InGaAl3N5 (space group Cm) by DSH → calculated widest DOS gap near the Fermi level E$_{F}$ 3.677 eV, calculated HOMO-LUMO gap 3.677 eV
cobalt sulphate (space group Pnma), N$_\text{O}$ center (3-fold site), 1 in 32 by DFT-HSE06 (remark: not the ground state; doubtful) → calculated widest DOS gap near the Fermi level E$_{F}$ 2.102 eV
Ga$_{2}$Si$_{2}$O$_{7}$ (space group C2/m), neutral Si$_\text{Ga}$ center, 33-atom cell by rev-vdW-DF2 → calculated widest DOS gap near the Fermi level E$_{F}$ 3.290 eV, calculated HOMO-LUMO gap 0.000 eV
ordered Mg$_{0.25}$Cd$_{0.75}$Te (space group I$\bar{4}$2m), neutral O$_\text{i}$ center, 40-atom cell by DFT-HSE06 → calculated widest DOS gap near the Fermi level E$_{F}$ 1.981 eV, calculated HOMO-LUMO gap 1.981 eV
CaInCl3 (space group Cmcm), Hg substituting for In, 1 in 6 by optPBE-vdW → calculated widest DOS gap near the Fermi level E$_{F}$ 3.030 eV, calculated HOMO-LUMO gap 0.247 eV
beta-arsenic(III) telluride, Pd$_\text{Te}$ center (3-fold site), 1 in 21 by r²SCANh → calculated widest DOS gap near the Fermi level E$_{F}$ 0.255 eV, calculated HOMO-LUMO gap 0.255 eV [measured: undoped As2Te3 (monoclinic, C2/m): band gap 1.0 eV (0 K)]
scandium indium aluminum oxide (ScIn$_{2}$AlO$_{6}$) (space group C2/m), N$_\text{O}$ center (3-fold site), 1 in 24 by r²SCAN+D3(BJ)-ATM → calculated widest DOS gap near the Fermi level E$_{F}$ 2.094 eV, calculated HOMO-LUMO gap 2.094 eV
magnesium cadmium zinc selenide (Mg$_{2}$CdZnSe$_{4}$) (space group P3m1), Sb$_\text{Cd}$ center, 1 in 4 by DFT-HSE06 → calculated widest DOS gap near the Fermi level E$_{F}$ 0.318 eV, calculated HOMO-LUMO gap 0.263 eV, total spin magnetic moment of the cell 1 Bohr magnetons, maximum spin magnetic moment on a single atom 0.494 Bohr magnetons
Mo$_{2}$SSe$_{2}$Te (space group R3m), neutral S$_\text{Te}$ center, 24-atom cell by DFT-HSE06 → calculated widest DOS gap near the Fermi level E$_{F}$ 0.835 eV, calculated HOMO-LUMO gap 0.835 eV
paratellurite (tellurium dioxide), Co$_\text{Te}$ center, 1 in 8 by HISS (remark: doubtful) → calculated widest DOS gap near the Fermi level E$_{F}$ 1.708 eV [measured: undoped TeO2 (α, P41212): optical gap 3.75 eV]
scheelite-type zirconium germanate, Sc$_\text{Ge}$ center, 1 in 8 by DFT-HSE06 (remark: doubtful: the run may have ended in a false, metastable or unconverged electronic or spin state) → calculated widest DOS gap near the Fermi level E$_{F}$ 5.256 eV, calculated HOMO-LUMO gap 0.000 eV, maximum spin magnetic moment on a single atom 0.127 Bohr magnetons
Mg2Zn4S3Se3 (space group Cm), neutral S vacancy (site 1 of 3), 24-atom cell by DFT (LDA) → calculated widest DOS gap near the Fermi level E$_{F}$ 1.406 eV, calculated HOMO-LUMO gap 1.406 eV
orthorhombic antiperovskite Ba$_{3}$SiO by B1WC → calculated widest DOS gap near the Fermi level E$_{F}$ 0.957 eV, calculated HOMO-LUMO gap 0.957 eV [measured: band gap 0.62 eV (orthorhombic inverse perovskite, ceramic, 300 K, diffuse reflectance)]
strontium bismuth oxide (SrBi$_{2}$O$_{6}$) (space group P6$_{3}$/mcm), neutral V$_\text{O}$ center, 36-atom cell by DFT-PBEsol (remark: doubtful) → calculated widest DOS gap near the Fermi level E$_{F}$ 0.291 eV [measured: undoped SrBi2O6 (P-31m): optical gap 2.0 eV (diffuse reflectance)]
Li3TaO4 (space group C2/m), neutral Ta vacancy, 48-atom cell by revPBE0 (remark: doubtful) → calculated widest DOS gap near the Fermi level E$_{F}$ 1.909 eV [measured: undoped Li3TaO4 (alloy, Fm-3m): band gap 4.65 eV]
hexagonal gallium sesquisulfide, As$_\text{S}$ center (site 1 of 3), 1 in 18 by WC → calculated widest DOS gap near the Fermi level E$_{F}$ 1.225 eV [measured: undoped Ga2S3 (Cc): band gap 3.2 eV]
sodium zinc tin telluride (Na$_{2}$ZnSnTe$_{4}$) (space group I$\bar{4}$), Cd$_\text{Zn}$ center, 1 in 4 by DFT (LDA) → calculated widest DOS gap near the Fermi level E$_{F}$ 1.023 eV, calculated HOMO-LUMO gap 1.023 eV
Pb5SnSe3Te3 (space group Cm), neutral Sn-on-Te antisite (site 1 of 3), 36-atom cell by DFT-HSE06 (remark: doubtful) → calculated widest DOS gap near the Fermi level E$_{F}$ 0.354 eV
scheelite lutetium orthovanadate, Sr$_\text{V}$ center, 1 in 8 by DFT-HSE06 → calculated widest DOS gap near the Fermi level E$_{F}$ 1.896 eV, calculated HOMO-LUMO gap 0.344 eV, total spin magnetic moment of the cell 3 Bohr magnetons, maximum spin magnetic moment on a single atom 0.548 Bohr magnetons [measured: undoped LuVO4 (I41/amd): band gap 3.79 eV (normal-incidence reflectance maximum)]
BaGa4O7 (space group C2/c), S substituting for O (site 3 of 4), 1 in 14 by DFT-HSE06 → calculated widest DOS gap near the Fermi level E$_{F}$ 3.997 eV, calculated HOMO-LUMO gap 3.997 eV
HfTi$_{2}$GeO$_{8}$ (space group Immm), F$_\text{O}$ center (next to 1 Hf and 2 Ti), 1 in 32 by DFT-HSE06 → calculated widest DOS gap near the Fermi level E$_{F}$ 2.557 eV, calculated HOMO-LUMO gap 0.992 eV, total spin magnetic moment of the cell 1 Bohr magnetons, maximum spin magnetic moment on a single atom 0.348 Bohr magnetons
Cd$_{3}$Zn$_{2}$SSe$_{4}$ (space group Cm), neutral Se$_\text{i}$ center, 30-atom cell by DFT-HSE06 → calculated widest DOS gap near the Fermi level E$_{F}$ 1.524 eV, calculated HOMO-LUMO gap 1.524 eV
thallium zirconium fluoride (Tl$_{2}$ZrF$_{6}$) (space group P$\bar{3}$m1) by HSE12s → calculated widest DOS gap near the Fermi level E$_{F}$ 6.026 eV, calculated HOMO-LUMO gap 6.026 eV
intermetallic Ca$_{8}$AuBi$_{5}$ (space group I$\bar{4}$), neutral V$_\text{Bi}$ center (site 1 of 2), 28-atom cell by HSE12s → calculated widest DOS gap near the Fermi level E$_{F}$ 0.856 eV, total spin magnetic moment of the cell 1 Bohr magnetons, maximum spin magnetic moment on a single atom 0.035 Bohr magnetons
ordered Cs$_{0.5}$Rb$_{0.5}$S (space group Imm2), Se$_\text{S}$ center, 12.5% Se by HLE16 → calculated widest DOS gap near the Fermi level E$_{F}$ 2.448 eV, calculated HOMO-LUMO gap 2.448 eV
GeBi2Te4 (space group R-3m), P substituting for Te (3-fold site), 1 in 16 by DFT-HSE06 → calculated widest DOS gap near the Fermi level E$_{F}$ 0.886 eV, calculated HOMO-LUMO gap 0.000 eV [measured: undoped GeBi2Te4 (R-3m): band gap 0.23 eV]
AgNCO (space group P2$_{1}$/m) by r²SCAN+rVV10 (remark: doubtful: it relaxed to a cell whose proportions differ from the given one's by over 8%) → calculated widest DOS gap near the Fermi level E$_{F}$ 2.084 eV, calculated HOMO-LUMO gap 2.084 eV
chalcopyrite copper aluminum sulfide, P$_\text{Al}$ center, 1 in 8 by DFT-HSE06 → calculated widest DOS gap near the Fermi level E$_{F}$ 1.910 eV, calculated HOMO-LUMO gap 1.910 eV [measured: undoped CuAlS2 (chalcopyrite, I-42d): band gap 3.49 eV (300 K, direct, electroreflectance)]
calcium indium titanium oxide (CaIn$_{2}$TiO$_{6}$) (space group R3), neutral V$_\text{O}$ center (3-fold site), 40-atom cell by DFT-HSE06 → calculated widest DOS gap near the Fermi level E$_{F}$ 2.748 eV, calculated HOMO-LUMO gap 2.748 eV
lithium tantalum niobium oxide (Li$_{2}$TaNbO$_{6}$) (space group Pmm2), neutral V$_\text{O}$ center (next to 2 Li, 1 Nb and 1 Ta), 40-atom cell by DFT-PBEsol (remark: doubtful: the moment doesn't fit the electron count, so bands are partly filled on this k-mesh) → calculated widest DOS gap near the Fermi level E$_{F}$ 2.206 eV, calculated HOMO-LUMO gap 0.000 eV
scandium sesquisulfide, sheet by DFT-HSE06 → calculated widest DOS gap near the Fermi level E$_{F}$ 3.026 eV, calculated HOMO-LUMO gap 3.026 eV
yttrium cobalt fluoride (YCoF$_{5}$) (space group C2/c), S$_\text{F}$ center (2-fold site), 1 in 20 by HSE12s (remark: doubtful) → calculated widest DOS gap near the Fermi level E$_{F}$ 2.595 eV